{"compound": "Bi8As8O23", "space_group": "P1", "method": "r2SCAN+rVV10", "net moment [μB/atom]": 0.00}
{"compound": "KBa8Cu8P8", "space_group": "P-3m1", "method": "r2SCAN+rVV10", "exfoliation energy [meV/Å²]": 36.8, "exfoliation energy without the dispersion term [meV/Å²]": 29.8}
{"compound": "Sr2MnSbO6", "space_group": "I4/m", "method": "r2SCAN+U", "energy of formation [eV/atom]": -2.53}
{"compound": "PbSnTe2", "space_group": "P21/m", "method": "r2SCAN+rVV10", "bulk modulus [GPa]": 25}
{"compound": "Zr5In4", "space_group": "I4/mmm", "method": "r2SCAN", "density [g/cm³]": 7.60, "energy above competing phases [meV/atom]": 24, "cohesive energy [eV/atom]": 4.61, "states at Fermi level [per eV per atom]": 0.72}
{"compound": "Hf3Sn2C2", "space_group": "P-3m1", "system": "(0001) surface", "method": "r2SCAN", "work function [eV]": 5.17}
{"compound": "NaHfTi2N4", "space_group": "P3m1", "method": "r2SCAN", "energy of formation [eV/atom]": -1.59}
{"compound": "U4Zr5C9", "space_group": "C2/m", "system": "(310) surface", "method": "r2SCAN", "surface energy [J/m2]": 1.47}
{"compound": "TiGeSi(010) surface", "space_group": "Cmcm", "method": "r2SCAN", "remark": "on (010), next to Ge and Ti", "barrier to splitting gaseous H2 in r2SCAN [eV]": 0.85, "transition-state energy for splitting H2 in r2SCAN [eV]": 0.85, "energy of H2's fragments side by side in r2SCAN [eV]": 0.70}
{"compound": "SbSCl", "space_group": "R3m", "method": "r2SCAN+rVV10", "theoretical least direct gap [eV]": 1.49, "theoretical band gap with spin-orbit coupling [eV]": 1.34}
{"compound": "Fe2VSi", "space_group": "Ama2", "measured": "Fe2VSi (Fm-3m): volume = 11.15 Å³/atom (diffraction)", "method": "r2SCAN", "volume [Å³/atom]": 11.8}
{"compound": "K2CuBi", "space_group": "Cmcm", "system": "neutral Cu vacancy", "method": "r2SCAN", "change of the net moment by a vacancy [μB]": 1}
{"compound": "Ba5FeMo4O20", "space_group": "I41/a", "method": "r2SCAN+U", "shear modulus [GPa]": 24, "Young's modulus [GPa]": 65}
{"compound": "AgCrSe2", "space_group": "R3m", "measured": "volume = 20.66 Å³/atom (4 K, diffraction)", "method": "r2SCANh", "volume [Å³/atom]": 21.2}
{"compound": "SmNi4Sb2", "space_group": "I4/mcm", "method": "r2SCAN", "energy of formation [eV/atom]": -0.45}
{"compound": "211 MAX phase Ta2AlC", "method": "r2SCAN", "net moment [μB/atom]": 0.00}
{"compound": "Al3TiMo6N12", "space_group": "P312", "method": "r2SCAN", "density [g/cm³]": 6.73, "cohesive energy [eV/atom]": 5.84, "states at Fermi level [per eV per atom]": 0.24}
{"compound": "sulvanite-type Cu3NbS4", "system": "nonmagnetic calculation", "method": "HSE06", "theoretical band gap [eV]": 2.68}
{"compound": "CsPt4Ge3", "space_group": "P4/mmm", "method": "r2SCAN+rVV10", "shear modulus [GPa]": 35, "Young's modulus [GPa]": 90}
{"compound": "Ca3SiO5", "space_group": "P4/ncc", "method": "an estimate of Ce³⁺'s light (r2SCAN+U ΔSCF and a learned potential's force constants)", "estimated Stokes shift of Ce³⁺ [eV]": 0.35, "estimated width of each of Ce³⁺'s two emission bands at 300 K [meV]": 246}
{"compound": "ZnB3N3Te", "space_group": "P-3", "method": "G₀W₀@r2SCAN (with r2SCAN's spin-orbit coupling added)", "theoretical least direct gap by G0W0 with spin-orbit coupling [eV]": 1.95, "theoretical excess of the least direct gap over the band gap by G0W0 with spin-orbit coupling [eV]": 0.00}
{"compound": "LaY2IrN", "space_group": "Cmcm", "method": "r2SCAN", "energy of formation [eV/atom]": -1.03}
{"compound": "KSrRh3PtBi4", "space_group": "P4/nmm", "method": "r2SCAN+rVV10", "energy of formation [eV/atom]": -0.38}
{"compound": "AgSbO3", "space_group": "Pn-3", "measured": "AgSbO3 (Fd-3m): optical gap = 2.3 eV (at room temperature, by spectroscopic ellipsometry, on a polished pressed pellet)", "method": "HSE06", "theoretical least direct gap [eV]": 1.95}